{"formula": "Sr2ScO3Cl", "sg": "P4/nmm", "case": "-3% uniaxial strain along [110]", "xc": "PBEsol", "volume per atom [Å³ per atom]": 16.2}
{"formula": "Mg4AgCu", "sg": "I422", "xc": "LDA", "volume per atom [Å³ per atom]": 17.9}
{"formula": "MoPt₃Zn₂", "sg": "P4/mmm", "xc": "r2SCAN+D3(BJ)-ATM", "volume per atom [Å³ per atom]": 14.4}
{"formula": "Pt₃Tl", "sg": "Pm3̄m", "xc": "HSE06", "volume per atom [Å³ per atom]": 16.6}
{"formula": "Ir₄PdAuZn₆", "sg": "I4/mmm", "xc": "HSEsol", "volume per atom [Å³ per atom]": 13.6}
{"formula": "CaInAlF6", "sg": "P312", "xc": "r2SCAN+rVV10", "volume per atom [Å³ per atom]": 16.4}
{"formula": "Ca₅MgS₆", "sg": "C2/m", "xc": "PBEsol", "volume per atom [Å³ per atom]": 21.5}
{"formula": "Nb₃Cu₂Al", "sg": "P4/mmm", "xc": "r2SCAN-L", "volume per atom [Å³ per atom]": 15.5}
{"formula": "FeN", "sg": "I4/mmm", "xc": "r2SCAN", "volume per atom [Å³ per atom]": 8.9, "experiment": "FeN (F-43m): volume = 9.99 Å³/atom (diffraction)"}
{"formula": "CsErS₂", "sg": "R3̄m", "xc": "PBEsol", "volume per atom [Å³ per atom]": 27.7}
{"formula": "Cs₂K₂ZnP₂", "sg": "R3̄m", "xc": "SevenNet-0 (machine-learned potential)", "volume per atom [Å³ per atom]": 41.5}
{"formula": "Ti7NbC4", "sg": "R3m", "xc": "TM", "volume per atom [Å³ per atom]": 13.3}
{"formula": "Y₂NiZnSi₂", "sg": "Pmm2", "case": "pressurized to 7.5 GPa", "xc": "PET-OMat-S (machine-learned potential)", "remark": "doubtful: it relaxed to a cell whose proportions differ from the given one's by over 8%", "volume per atom [Å³ per atom]": 17.3}
{"formula": "CaMgTl₂BrCl₅", "sg": "P1", "case": "pressurized to 3 GPa", "xc": "PBEsol", "volume per atom [Å³ per atom]": 24.6}
{"formula": "tetragonal TiIr", "xc": "r2SCAN", "volume per atom [Å³ per atom]": 14.9, "experiment": "volume = 15.21 Å³/atom (diffraction)"}
{"formula": "Mo2CuB2", "sg": "Immm", "xc": "PBEsol", "volume per atom [Å³ per atom]": 10.3}